DFT results

Compound & Space group & Case & measured & Functional & Remark & Result \\
\hline
Ba$_{2}$ZnSn & Imm2, No. 44 & - & - & HSE06 hybrid DFT & doubtful & density of states within about 0.2 eV of the Fermi level 0.684 states/eV per atom \\
L12 Mn$_{3}$Ge & Pm$\bar{3}$m, No. 221 & +0.8% biaxial strain in the (111) plane & unstrained Mn3Ge (Pm-3m): ordered moment 0.87 μB (powder, for Mn, saturation magnetisation per Mn) & GGA-PBEsol & - & density of states within about 0.2 eV of the Fermi level 1.148 states/eV per atom; mean Fermi velocity 1.840 10⁵ m/s; spin polarisation near the Fermi level 60.03 %; largest spin moment on one atom 1.687 μB; energy relative to the unstrained cell 1.855 meV/atom; mean in-plane stress, positive in tension 3.352 GPa \\
BiVCl$_{6}$ & R$\bar{3}$, No. 148 & +2% uniaxial strain along [0001], other dimensions held & - & GGA-PBEsol & - & density of states within about 0.2 eV of the Fermi level 0.706 states/eV per atom; spin polarisation near the Fermi level 100 %; largest spin moment on one atom 1.808 μB; energy relative to the unstrained cell 1.375 meV/atom; uniaxial stress, positive in tension 1.026 GPa \\
RhRu$_{6}$Pt & P$\bar{6}$m2, No. 187 & on the lattice of RhCo6Pt & - & rVV10 & - & density of states within about 0.2 eV of the Fermi level 0.788 states/eV per atom \\
Cu$_{5}$Al$_{3}$ & P3m1, No. 156 & - & - & HISS & doubtful & density of states within about 0.2 eV of the Fermi level 0.217 states/eV per atom \\
Co$_{4}$AgRu$_{5}$ & P4/mmm, No. 123 & +2% uniaxial strain along [100], other dimensions held & - & HSE06 hybrid DFT & - & density of states within about 0.2 eV of the Fermi level 0.420 states/eV per atom; spin polarisation near the Fermi level -15.00 %; largest spin moment on one atom 2.210 μB \\
3R-TaS$_{2}$ & - & - & - & HSE06+D3(BJ) & - & density of states within about 0.2 eV of the Fermi level 0.515 states/eV per atom \\
Cr$_{6}$AlSi & P4/mmm, No. 123 & - & - & r2SCAN meta-GGA & doubtful & density of states within about 0.2 eV of the Fermi level 0.482 states/eV per atom; spin polarisation near the Fermi level -98.55 %; shear modulus (Hill average) 94.01 GPa; Young's modulus (Hill average) 223.6 GPa; elastic constant C11 249.9 GPa; elastic constant C12 39.21 GPa \\
AgCu$_{3}$S$_{2}$ & R$\bar{3}$m, No. 166 & - & - & r2SCAN meta-GGA & - & density of states within about 0.2 eV of the Fermi level 0.068 states/eV per atom \\
Hf2TiO & Cc & - & - & optB86b-vdW & - & density of states within about 0.2 eV of the Fermi level 0.429 states/eV per atom \\
PdPt$_{4}$Ni$_{3}$ & I4/mmm, No. 139 & +1% biaxial strain in the (110) plane & - & r2SCAN meta-GGA & - & density of states within about 0.2 eV of the Fermi level 0.878 states/eV per atom; spin polarisation near the Fermi level -56.03 %; largest spin moment on one atom 1.038 μB \\
LiNi$_{2}$As$_{2}$ & I4/mmm, No. 139 & - & - & DFT-LDA & - & density of states within about 0.2 eV of the Fermi level 0.552 states/eV per atom \\